{"formula": "TiWGe2Si2", "sg": "Amm2", "xc": "PET-OMat-S (machine-learned potential)", "B_0 [GPa]": 148}
{"formula": "bcc barium", "experiment": "bulk modulus 10.3 GPa (bcc, 298 K, annealed)", "xc": "PBEsol+D3(BJ)", "B_0 [GPa]": 10}
{"formula": "Sn2Bi2Se5", "sg": "Cm", "xc": "PET-OMat-S (machine-learned potential)", "B_0 [GPa]": 31}
{"formula": "SrHg", "sg": "Pm-3m", "xc": "PBE+D3", "B_0 [GPa]": 30}
{"formula": "GeTe", "sg": "Fm-3m", "case": "on the lattice of MnTe", "experiment": "unstrained GeTe (R3m): bulk modulus 35 GPa (synchrotron powder XRD in a diamond anvil cell)", "xc": "r2SCAN", "B_0 [GPa]": 64}
{"formula": "zinc-blende SiGe", "sg": "F-43m", "xc": "optB88-vdW", "B_0 [GPa]": 72}
{"formula": "Pb2SeTe", "sg": "R-3m", "xc": "LDA", "B_0 [GPa]": 54}
{"formula": "SrTiNi₂P₂", "sg": "R3m", "xc": "PET-OMat-S (machine-learned potential)", "B_0 [GPa]": 94}
{"formula": "ZrCo₆Ge₄Si₂", "sg": "P-6m2", "xc": "PET-OMat-S (machine-learned potential)", "B_0 [GPa]": 178}
{"formula": "ordered Cd₀.₈₇₅Hg₀.₁₂₅Se₀.₇₅Te₀.₂₅", "sg": "Amm2", "xc": "Stillinger-Weber (force field)", "B_0 [GPa]": 50}
{"formula": "rock-salt gallium arsenide", "sg": "Fm-3m", "experiment": "GaAs (zincblende, F-43m): bulk modulus 75.5 GPa (300 K)", "xc": "PBE", "B_0 [GPa]": 71}
{"formula": "VTi₃Si₄", "sg": "Pmmm", "xc": "PET-OMat-S (machine-learned potential)", "B_0 [GPa]": 140}
{"formula": "ordered AlP₀.₂₅As₀.₅Sb₀.₂₅", "sg": "Pmm2", "xc": "PBEsol", "B_0 [GPa]": 70}
{"formula": "HfWN₂", "sg": "P-6m2", "xc": "SevenNet-l3i5 (machine-learned potential)", "remark": "doubtful: it relaxed to a cell whose proportions differ from the given one's by over 8%", "B_0 [GPa]": 361}
{"formula": "YGaTl", "sg": "P-62m", "xc": "SevenNet-l3i5 (machine-learned potential)", "B_0 [GPa]": 67}
{"formula": "Ni8Ge3Si5", "sg": "Cm", "xc": "PET-OMat-S (machine-learned potential)", "B_0 [GPa]": 152}